Calculations on PtNiGeSi [#31] with r2SCAN meta-GGA yield a calculated bandgap energy of 0.00 eV.
Calculations on Ti3Sc3C4 [#164] with r2SCAN, for its lowest face yield a γ_s of 1.55 J m-2 and an electron work function of 3.39 eV.
Calculations on the (100) surface of Ba2Ag2O5 [P42/m] with r2SCAN meta-GGA yield a surface energy of 0.61 J m-2.
Calculations on CoFeTi2 [#225] with r2SCAN meta-GGA yield an average volume per atom of 13.2 Å³ per atom.
With r2SCAN+rVV10, we obtain for Cu2ZrAs2 [#62] a net magnetic moment μ of 0.00 Bohr magnetons per atom.
Calculations on hexagonal zirconium monoxide (11-20) with r2SCAN meta-GGA yield a surface energy of 1.77 J m-2.
With r2SCAN meta-GGA, we obtain for Ta11Li7N16 [#10] a D_calc of 11.23 g/cm3, an energy above the convex hull of competing phases of 81 meV/atom, a cohesive energy of 6.37 eV per atom and a Fermi-level density of states of 0.22 per eV per atom.
With r2SCAN meta-GGA, we obtain for Zn2PtNb4 (130) [#65] a WF of 4.63 eV.
Calculations on AgBa8Li3Na4Te8F8 [#25] with r2SCAN+rVV10 yield a bulk modulus of 39 GPa.
With DFT (PBEsol), we obtain for Co3Fe3B2Sb [#132] a largest atomic magnetic moment of 2.13 μ_B, a μ_0M_s of 1.01 T, a magnitude of the spin polarization at the Fermi level of 21 % and an energy of the lowest non-ferromagnetic order relative to the ferromagnetic state of 36 meV per magnetic atom.
With r2SCAN+rVV10, we obtain for half-Heusler ZrCoSb [F-43m] a G of 88 GPa and an E of 221 GPa. As measured, ZrCoSb (F-43m) has a Young's modulus of 207 GPa (sound velocities).
Calculations on Th3P4-type Th3As4 with DFT-LDA yield an average volume per atom of 23.8 Å³ per atom.